Computed values

| Formula | Space group | Case | Theory | Remark | Electron work function [eV] | experiment |
|---|---|---|---|---|---|---|
| FeCoSi4 | R-3m | (11-20) slab, 3.8 Å slab | GGA-PBE | doubtful | 4.75 | - |
| LaPtGe | I4_1md | (110) slab, 6.1 Å slab | GGA-PBEsol | - | 3.54 | - |
| aurostibite (AuSb2) | - | (001) slab, 13.3 Å slab | r²SCAN | - | 4.51 | - |
| Ba2SrPt3Sb3 | R32 | (10-10) slab, 4.5 Å slab | GGA-PBEsol | - | 3.16 | - |
| VNiP | F-43m | (110) slab, 3.8 Å slab | GGA-PBE | - | 3.91 | - |
| 1T-VTe2 | - | nanosheet, 2-layer-thick film | r2SCAN+rVV10 | doubtful | 4.74 | VTe2 (P-3m1): work function = 4.7 eV (film, 1 layer, (001) face, 300 K, synchrotron photoemission) |
| CrPAs | C2/m | (100) slab, 14.6 Å slab | r²SCAN | doubtful | 4.67 | - |
| Ta2NbC3 | Immm | (010) slab, 9.0 Å slab | GGA-PBE | - | 3.52 | - |
| Hf2V2S3Se5 | - | nanosheet | LDA | doubtful | 5.62 | - |
| PdAuCuSn2 | P3m1 | (11-20) slab, 6.7 Å slab | GGA-PBEsol | - | 4.52 | - |
| IrPtSi2 | P2_1/m | (010) slab, 5.3 Å slab | LDA | - | 4.92 | - |
| WMo2 | Fmmm | (010) surface, 11.2 Å film | GGA-PBE | - | 4.56 | - |
| WPtNi | Imm2 | (010) slab, 7.5 Å slab | GGA-PBE | - | 4.86 | - |
| TaMo3Se8 | - | vanadium substitutional on Mo (site 2 of 3) in a sheet, 1 out of 9 | r²SCAN | - | 5.54 | - |
| PtAuSn8 | C222 | (010) surface, 11.8 Å film | r²SCAN | - | 4.19 | - |
| CoNiSi4 | C2/m | (100) slab, 18.5 Å slab | GGA-PBEsol | - | 4.95 | - |
| CuO | P42/mmc | (101) surface, 5.0 Å film | GGA-PBEsol | - | 5.62 | CuO (tenorite, C2/c): work function = 5.3 eV |
| Ni2GeSi | Pmc2_1 | (010) slab, 11.5 Å slab | GGA-PBEsol | - | 4.21 | - |
| Ni3In2Sb2 | Cm | (010) slab, 8.1 Å slab | GGA-PBE | - | 4.39 | - |
| NaBi3 | P6_3/mmc | (0001) slab, 11.2 Å slab | GGA-PBEsol | - | 3.70 | - |
| face-centered cubic Co | - | (110) slab, 3.7 Å slab | r2SCAN+rVV10 | - | 4.37 | Co (fcc, Fm-3m): work function = 5 eV |
| corundum-type Ti2O3 | - | (0001) slab, 7.0 Å slab | r²SCAN | - | 3.33 | Ti2O3 (R-3c): work function = 3.9 eV (single crystal, (10-12) face, UHV cleaved) |
| rutile VO2 | - | (100) slab, 9.1 Å slab | LDA | - | 5.99 | VO2 (P21/c): work function = 4.81 eV |
| HfZrC2 | R-3m | (11-20) slab, 8.3 Å slab | LDA | - | 3.63 | - |